| crystal | symmetry | system | experimental value | theory | remark | result |
|---|---|---|---|---|---|---|
| 1T-hafnium disulfide | - | -4.5% strain along [11-20], no Poisson relaxation | unstrained HfS2 (P-3m1): band gap 1.7 eV | QSGW | - | theoretical band gap 1.70 eV |
| KLi2SbS4 | I-42m, tetragonal | - | - | r2SCAN meta-GGA | - | static dielectric constant 7.3 |
| Pb4Sn2SeTe5 | P3m1 | - | - | DFT (PBEsol) | doubtful: the gap is so narrow that the bands may be inverted | electron effective mass 0.11 electron masses |
| Cd3Zn2Sn | P4/mmm, tetragonal | - | - | r2SCAN meta-GGA | - | density of states within about 0.4 eV of the Fermi level 0.327 states/eV per atom; highest zone-centre vibration of the computed cell 133.8 cm⁻¹ |
| Zr2VZn | P4/mmm | - | - | MACE-MPA-0 (machine-learned potential) | - | shear modulus (Hill average) 33.70 GPa; Young's modulus (Hill average) 89.39 GPa; elastic constant C11 132.5 GPa; elastic constant C12 68.69 GPa; elastic constant C13 65.38 GPa; elastic constant C33 111.6 GPa |
| Sc3RuGa3Ge2 | P-62m, hexagonal | - | - | HSE12s+SOC | - | theoretical band gap 0.00 eV |
| NbRuCu | I4mm, tetragonal | - | - | optB88-vdW | - | formation energy -0.08 eV per atom |
| La3YAl8 | P3m1, trigonal | - | - | DFT (PBEsol) | - | lowest optical phonon at the zone centre (negative if imaginary) 90.44 cm⁻¹; resistivity from phonons at 300 K (in the basal plane) 68.97 μΩ cm; resistivity from phonons at 300 K (along c) 60.41 μΩ cm; electron-phonon coupling constant λ 0.658; electrons' mean free path at 300 K 2.993 nm |
| Ge2As2Te5 | P-3m1, trigonal | uniaxial strain ε = -0.75% along [11-20] | - | DFT-LDA | - | lowest optical phonon at the zone centre (negative if imaginary) -49.39 cm⁻¹ |
| LaCuAs | P6_3/mmc, hexagonal | - | - | DFT (PBEsol) | - | density of states within about 0.2 eV of the Fermi level 0.800 states/eV per atom; shear modulus (Hill average) 59.88 GPa; Young's modulus (Hill average) 148.9 GPa; elastic constant C11 193.8 GPa; elastic constant C12 67.88 GPa; elastic constant C13 56.37 GPa |
| CdMg6S7 | R3m, rhombohedral | - | - | PET-MAD-S 1.6+D3(BJ) (machine-learned potential) | without LO-TO splitting | highest zone-center phonon 426 cm⁻¹ |
| SrAl2C2 | P-3m1, trigonal | - | - | r2SCAN meta-GGA | - | volume 14.1 Å³ per atom |
| Ag4Hg | Immm, orthorhombic | - | - | BEEF-vdW | - | formation energy 0.07 eV per atom |
| HfZnIn2 | P4/mmm, tetragonal | - | - | rMS-RPBEl | doubtful | mean Fermi velocity 7.325 10⁵ m/s |
| AuCuInGaTe2Se2 | P1, triclinic | - | - | PET-OMat-S (machine-learned potential) | - | volume 28.2 Å³ per atom |
| NiWO4 (nickel tungstate) | P-1, triclinic | - | NiWO4 (P2/c): volume 10.65 Å³/atom (diffraction) | HISS | not the ground state | volume 10.6 Å³ per atom |